DFT results

At the DFT-PBE level, a (001) surface slab of nickel diarsenide (~9 Å thick, outermost Ni replaced by Pd) shows a work function φ of 4.57 eV.
At the DFT-PBEsol level, the (001) surface of AgCuSn (I4/mmm) (6.6 Å film) shows a work function φ of 4.49 eV.
At the DFT (r2SCAN) level, the (11-20) surface of PtCoO2 (R-3m) (7.0 Å film) shows a work function φ of 4.58 eV.
According to DFT-PBE, the (001) facet of CePtSi2 (cerium platinum silicide) (Cmcm, #63) (slab thickness = 6.4 Å) has a work function φ of 3.96 eV.
According to DFT (LDA), the (10-10) facet of Cu-Al compound Cu2Al3 (P-3m1, #164) (slab thickness = 10.8 Å) has a work function φ of 4.77 eV.
According to DFT-PBEsol, an ordered Cd0.5Zn0.5O(110) slab (P4/mmm, #123) (slab thickness = 4.5 Å) has a work function φ of 4.77 eV.
At the WC level, a neutral vacant Hf site in a sheet of HfSeTe (+4.8% in-plane biaxial strain, 36-atom supercell) shows a work function φ of 5.65 eV.
According to DFT-PBEsol, the (10-10) facet of Bi-Pd compound BiPd (P63/mmc, #194) (slab thickness = 14.7 Å) has a work function φ of 4.23 eV.
At the DFT-PBEsol level, a MnP-type nickel monosilicide(100) slab (Pnma, #62) (slab thickness = 15.3 Å) shows a work function φ of 4.85 eV. Measurements on NiSi (Pnma) find a work function of 4.82 eV.
At the DFT (LDA) level, a samarium(II) telluride(10-10) slab (P63/mmc, #194) (slab thickness = 7.6 Å) shows a work function φ of 3.94 eV.
According to DFT (LDA), an α-elemental tin(001) slab (Fd-3m, #227) (H-terminated 19.9 Å slab) has a work function φ of 4.74 eV.
According to DFT-PBE, a Sr2InSbN4(100) slab (C2/m, #12) (slab thickness = 11.6 Å) (remark: doubtful) has a work function φ of 1.81 eV.
According to DFT (r2SCAN), a (111) surface slab of Fe-Pt compound Fe3Pt (~9 Å thick, outermost Fe replaced by Os) has a work function φ of 5.57 eV.
According to DFT-PBEsol, a two-dimensional (2D) nanosheet of ZrPt2Se3Te3 (remark: doubtful) has a work function φ of 4.45 eV.
At the vdW-DF-C09 level, a (100) surface slab of Pd-Ni compound PdNi (~13 Å thick ({111} of the parent cubic lattice)) shows a work function φ of 5.11 eV.
At the vdW-DF-cx level, the (110) facet of Ti-Co-Al compound TiCo2Al (P4/mmm, #123) (slab thickness = 6.2 Å) shows a work function φ of 4.41 eV.
At the DFT-PBE level, the (110) facet of Ta-Mo-Co compound TaMoCo2 (Pmmm, #47) (slab thickness = 6.5 Å) shows a work function φ of 4.42 eV.
At the DFT (r2SCAN) level, a ZrNb3C2N2(11-20) slab (P3m1, #156) (slab thickness = 6.1 Å) shows a work function φ of 3.89 eV.
At the DFT-PBE level, a (001) surface slab of indium metal (~12 Å thick, outermost In replaced by Au) shows a work function φ of 3.80 eV.
At the DFT-PBEsol level, the (001) facet of Cu-Au-Sn compound CuAuSn (I4/mmm, #139) (slab thickness = 12.8 Å) shows a work function φ of 4.61 eV.
According to PW91, the (010) facet of IrCuGe2 (iridium copper germanide) (Pnnm, #58) (slab thickness = 9.8 Å) has a work function φ of 4.42 eV.
According to DFT-PBEsol, the (010) facet of In-Sn compound InSn (C2/m, #12) (slab thickness = 8.5 Å) has a work function φ of 4.03 eV.
According to DFT (LDA), a sheet of 1T-TiSe2 (P-3m1) (3 layers) has a work function φ of 5.64 eV.
According to r2SCAN+D3(BJ)-ATM, a two-dimensional (2D) nanosheet of 2H-tantalum disulphide (layer number N = 1) has a work function φ of 6.06 eV. Experiment gives TaS2 (P63/mmc) a work function of 5.6 eV.